antiperovskite Mn3AgN (Pm-3m, no. 221) was studied in GGA-PBE, where its volume equals 12.4 A^3/atom. Measurements on Mn3AgN (Pm-3m) find a volume of 12.99 Å³/atom (diffraction).

CuMnSe2 (Pna2_1, no. 33) (transition: Curie) was studied in r2SCAN linear response, Monte Carlo, where its Curie point from linear-response theory equals 449 K.

Within HSE06, ordered MgBeTe0.5Se1.5 (C2, no. 5) is found to have a volume of 22.7 A^3/atom.

Within r²SCAN, RhRu(PO4)2 (C2/m, no. 12) is found to have a volume of 10.8 A^3/atom.

ThZr2Te6 (R-3) was studied in r2SCAN+rVV10, where its magnetization M equals 0.00 Bohr magnetons per atom.

U2Pt2Sn (P4/mbm, no. 127) was studied in r²SCAN, where its E_f equals -0.83 eV per atom.

LiFeS2 (I222, no. 23) was studied in r²SCAN, where its E_f equals -0.90 eV per atom.

ZrSeS (P3m1, no. 156) was studied in r²SCAN, where its crystallographic density Dx equals 4.40 g cm⁻³.

LiEu2ZnIn2 (P-6m2, no. 187) was studied in r²SCAN, where its crystallographic density Dx equals 6.40 g cm⁻³, its energy above the convex hull of competing phases equals 71 meV atom⁻¹, its cohesive energy Ec equals 2.43 eV per atom and its total DOS at the Fermi energy equals 0.82 per eV per atom.

Li2AgAsSe4 (I-42m, no. 121) was studied in GGA-PBEsol, where its magnetization M equals 0.00 Bohr magnetons per atom.

Within r2SCAN+U, Na3NiFe5F18 (P321, no. 150) is found to have a volume of 12.5 A^3/atom.

P2O2ClF3 (P21) was studied in r2SCAN+rVV10, where its computed smallest direct gap equals 5.45 eV.